Simulation summary

Within GW (G0W0@PBE), KNbO3 (P4mm) (+2% uniaxial strain along [100]) is found to have a theoretical energy gap of 2.58 eV.
Ga2In3AlN6 (Amm2) was studied in PBE, where its theoretical energy gap equals 0.43 eV.
Within PET-OMAD-S (machine-learned potential), Pt3Pb2TeS (R3m, no. 160) (remark: doubtful: it relaxed to a cell whose proportions differ from the given one's by over 8%) is found to have an isotropic shear modulus μ (Hill approximation) of 9.72 GPa, a modulus of elasticity (Hill average) of 27.72 GPa, a C11 of 65.79 GPa, a C12 of 58.29 GPa, a C13 of 57.35 GPa and a C33 of 87.27 GPa.
Within PBEsol, MgZn3O4 (I-42m, no. 121) (biaxial ε_∥ = +1.5%, (001) plane) is found to have an ε_zz (z normal to the (001) plane) of -2.411 %.
Within MACE-MPA-0 (machine-learned potential), LuCo4Ni (P-6m2) is found to have an incompressibility of 165 GPa.
Within SevenNet-l3i5 (machine-learned potential), Li2TaNbS6 (R3, no. 146) is found to have a lowest Γ-point phonon frequency excluding acoustic modes (imaginary reported as negative) of 49.58 cm-1.
Within PBE+D3, Se (P3_121, no. 152) (-1% strain applied along the [0001] axis) is found to have a mean atomic volume of 25.9 Å³/atom. Experimentally, unstrained Se (P3121) has a volume of 27.26 Å³/atom (diffraction).
Within PBEsol, Cs2CdSeSO6 (R3m, no. 160) (P = 1.5 GPa) is found to have a mean atomic volume of 17.3 Å³/atom.
Within PBE+D3(BJ), Ti2Pt3Se10 (P-3m1) (+2.4% biaxial strain in the (0001) plane, other dimensions held) is found to have an E_strained − E_unstrained of 13.24 meV atom⁻¹ and a mean biaxial stress (tension positive) of 4.181 GPa.
Within MACE-MPA-0 (machine-learned potential), PbCaCu2Se4 (P4/mmm) is found to have a formation enthalpy of -0.56 eV/atom.
Within PBEsol, BaPbHf2O6 (P4/mmm, no. 123) (+3.6% [100]/[001] shear strain) (remark: doubtful) is found to have an orientationally averaged effective hole mass (harmonic average) of 1.486 mₑ.
Mn3Co3S8 (R-3m, no. 166) (biaxial ε_∥ = -1.2%, (0001) plane) was studied in PBE, where its density of states N(E) averaged over approximately E_F ± 0.4 eV equals 0.605 states/eV per atom, its spin polarization near E_F equals 13.17 %, its maximum spin magnetic moment on a single atom equals 2.769 μB, its E_strained − E_unstrained equals 2.083 meV atom⁻¹ and its mean biaxial stress (tension positive) equals -1.715 GPa.
Ni4AgCuSn2 (R-3m, no. 166) was studied in r²SCAN, where its density of states N(E) averaged over approximately E_F ± 0.2 eV equals 0.493 states/eV per atom.
Within r²SCAN, Cu2NiIn (F-43m) is found to have a density of states N(E) averaged over approximately E_F ± 0.2 eV of 0.402 states/eV per atom and an avg. Fermi velocity v_F of 8.587 10⁵ m/s.
Li2GaAlTe4 (I-4, no. 82) was studied in PET-MAD-S 1.6 (machine-learned potential), where its mean atomic volume equals 30.0 Å³/atom.
Cs2PbMgBr6 (P4/mmm, no. 123) was studied in PBEsol, where its mean atomic volume equals 35.8 Å³/atom.
Within HSE06@PBE, calcite-type InBO3 (R-3c, no. 167) is found to have a theoretical energy gap of 4.65 eV. When it is measured, the band gap is 5.4 eV (powder).
Within PBEsol, MoWCo4 (F-43m, no. 216) is found to have a theoretical density of 12.31 g/cc, a nearest-neighbor distance averaged over all atoms of 2.440 Å, a lattice constant a of 6.528 Å and a ⟨d⟩ from the Mo site to its 16 NNs of 2.736 Å.
CrGeTe2 (Pnnm, no. 58) (biaxial ε_∥ = +1.6%, (001) plane) was studied in BLYP, where its density of states N(E) averaged over approximately E_F ± 0.2 eV equals 0.243 states/eV per atom, its spin polarization near E_F equals 98.89 % and its maximum spin magnetic moment on a single atom equals 3.825 μB.
Mg3CdO4 (Pm-3m, no. 221) (biaxial ε_∥ = +2%, (001) plane) was studied in r²SCAN, where its E_strained − E_unstrained equals 6.730 meV atom⁻¹ and its mean biaxial stress (tension positive) equals 5.189 GPa.
Within GFN1-xTB (tight binding), CaF2-type NiSi2 (-1% strain applied along the [111] axis) is found to have a mean atomic volume of 14.9 Å³/atom. In experiments on unstrained NiSi2 (Fm-3m), the volume is 13.17 Å³/atom (diffraction).
FeCo4 (C2/m, no. 12) (+3% strain applied along the [100] axis) was studied in WC, where its magnetic moment equals 1.79 μB per atom. Measurements on unstrained Fe0.2Co0.8 (alloy) find a saturation moment per atom of 1.95 μB.
Within optB88-vdW, cubic SrRuO3 (Pm-3m, no. 221) is found to have a magnetic moment of 0.32 μB per atom. Experimentally, SrRuO3 (orthorhombic) has a saturation moment per atom of 0.28 μB (low temperature).
Ta3CP2 (Amm2, no. 38) was studied in PBEsol, where its mean atomic volume equals 15.5 Å³/atom.
Within r²SCAN, InAlO3 (R3c, no. 161) is found to have an effective mass of electrons of 0.31 mₑ.
TiPt3S6Se2 (P3m1, no. 156) (biaxial ε_∥ = +1.2%, (0001) plane) was studied in PBE+D3(BJ), where its mean atomic volume equals 18.6 Å³/atom.
MgS2 (P6_3/mmc, no. 194) was studied in revPBE+D4 (remark: without LO-TO splitting), where its maximum zone-center phonon frequency (no LO-TO splitting) equals 521 cm-1.
Within PBE, hexagonal Y2O3 (P-3m1, no. 164) is found to have a lattice constant a of 3.670 Å, a unit-cell parameter c of 5.898 Å, a theoretical density of 5.451 g/cc, a nearest-neighbor distance averaged over all atoms of 2.280 Å, a d_min(Y–first shell) of 2.205 Å and a longest Y bond length in the first coordination shell of 2.581 Å. Experimentally, Y2O3 (cubic, Mn2O3 type, Ia-3) has a density of 5.01 g/cm³ (X-ray cell dimensions).
Within PBE, Pt7NiGeSi7 (Pm, no. 6) (+1.2% strain applied along the [010] axis) is found to have a lattice constant a of 8.182 Å, a lattice constant b of 3.649 Å, a unit-cell parameter c of 8.187 Å, a theoretical density of 11.53 g/cc, a nearest-neighbor distance averaged over all atoms of 2.413 Å and a d_min(Si–first shell) of 2.365 Å.
Within PBE, SnGeSi4N8 (Pm) (-2% biaxial strain in the (001) plane) (remark: doubtful) is found to have an orientationally averaged effective hole mass (harmonic average) of 1.832 mₑ and an E_strained − E_unstrained of 10.21 meV atom⁻¹.
Zn2SSe (P3m1, no. 156) (biaxial ε_∥ = -4.5%, (0001) plane) was studied in PBE (remark: without LO-TO splitting), where its maximum zone-center phonon frequency (no LO-TO splitting) equals 301 cm-1.
Within PET-OMat-S (machine-learned potential), CdZn4Se5 (I-4m2) is found to have a mean atomic volume of 24.8 Å³/atom.